Calculated properties

[HSEsol] monoclinic As6Ga6InSb (space group Cm), As_Ga^{0} (site 6 of 6), 42-site supercell: calculated max. energy gap near E_F = 0.320 eV, calculated electronic gap between occupied and empty levels = 0.320 eV
[HSE] triclinic FeHO2 (space group P1), Va_O^{0} (site 4 of 4), 32-site supercell: calculated max. energy gap near E_F = 3.395 eV, calculated electronic gap between occupied and empty levels = 3.395 eV, total magnetic moment per cell = 0.000 Bohr magnetons, max. atomic spin moment m_s = 4.124 Bohr magnetons
[GGA-PBEsol] AgBC4PN3 (space group R3m) (remark: doubtful): electron effective mass m* = 3.24 m_e
[RS-DDH] monoclinic HfO8SiTi2 (space group P2), F_O (next to 1 Si), 1 of 16 replaced: calculated max. energy gap near E_F = 2.990 eV, calculated electronic gap between occupied and empty levels = 1.320 eV, total magnetic moment per cell = 1 Bohr magnetons, max. atomic spin moment m_s = 0.721 Bohr magnetons
[DFT-LDA] Ni2CuIn2 (space group P-3m1), (10-10) surface, 14.3 Å film (remark: doubtful: it includes the strain energy of another functional's geometry): surface formation energy = 1.78 J/m^2
[GGA-PBEsol] K4InCl5 (space group I4/m): electron effective mass m* = 0.59 m_e
[GGA-PBEsol] monoclinic Ge3Sc4Si (space group Cm): electronic density of states near the Fermi level (within about 0.4 eV) = 0.515 states/eV per atom, mixing energy relative to ScSi and ScGe in the Cmcm structure = 4.217 meV per atom
[GGA-PBEsol] trigonal Bi2GaY6 (space group P31m), La_Y (11-fold site), 1 of 18 replaced: electronic density of states near the Fermi level (within about 0.4 eV) = 1.352 states/eV per atom
[r²SCAN] Sc4Co2Au (space group R-3m), (0001) surface, 21.3 Å film: electronic density of states near the Fermi level (within about 0.2 eV) = 0.558 states/eV per atom
[optB88-vdW] tetragonal AlAu3Mn2 (space group P4mm): electronic density of states near the Fermi level (within about 0.2 eV) = 0.513 states/eV per atom, degree of spin polarisation around E_F = -39.65 %, max. atomic spin moment m_s = 4.082 Bohr magnetons
[HISS] tetragonal As2BaIrRu (space group I-4m2), (100)-oriented surface, 4.1-Å-thick slab: calculated band gap = 0.00 eV
[HSE] orthorhombic Cl3HgTl (space group Pnma), (010)-oriented surface, 6.4-Å-thick slab: calculated smallest valence-to-conduction band gap at the same k-point = 4.207 eV; vs experiment: bulk Cl3HgTl (Pnma): band gap 2.74 eV (single crystal, 292 K, optical absorption edge)